First-principles data

In experiments on Cu3TaSe4 (P-43m), the band gap is 2.43 eV (powder, optical absorption). sulvanite-type Cu3TaSe4 was studied in r2SCAN+rVV10, where its calculated Eg equals 1.74 eV. Within r2SCANh, ordered BaHf0.125Ti0.875O3 [I4mm, tetragonal] is found to have a calculated Eg of 3.11 eV. Al9Si2O16(BO3) [Pmn21] was studied in r2SCAN0, where its calculated Eg equals 8.13 eV. Within r2SCAN+rVV10, HgTi5S8 [C2/m, monoclinic] is found to have a calculated Eg of 0.00 eV. Within DD-r2SCANH, Li2V4O11 [C2, monoclinic] is found to have a calculated Eg of 2.89 eV. Within HSE06+D3, NbBr2Cl2 [Immm, orthorhombic] is found to have a calculated Eg of 2.02 eV. In experiments on CuGa0.5Al0.5Te2 (alloy, I-42d), the band gap is 1.45 eV (nanostructure). ordered CuGa0.5Al0.5Te2 [I-4, tetragonal] was studied in DD-RSH-CAM with spin-orbit coupling, where its calculated Eg equals 1.66 eV. BeAl2Te4 [I-4, tetragonal] was studied in HSE06, where its calculated Eg equals 2.47 eV. Within HSE06, Ga3O3(AsO4) [R3m, rhombohedral] is found to have a calculated Eg of 4.64 eV. Within r²SCAN, FeGa [Pm-3m, cubic] (spin-unpolarized) is found to have a calculated Eg of 0.00 eV. Ti9GeO20 [C2/m, monoclinic] was studied in HSE06, where its calculated Eg equals 3.36 eV. Within HSE06, MgZrO3 [R-3] is found to have a calculated Eg of 6.22 eV. RbLuCdTe3 [Cmcm, orthorhombic] was studied in r2SCAN+rVV10, where its calculated Eg equals 1.81 eV. AgHg2AlS4 [I-42m] was studied in HSE06, where its calculated Eg equals 1.61 eV. beta-BaB4O7 was studied in HSE06, where its calculated Eg equals 8.39 eV. Within HSE06, CaY2S4 [Pnma, orthorhombic] is found to have a calculated Eg of 2.42 eV.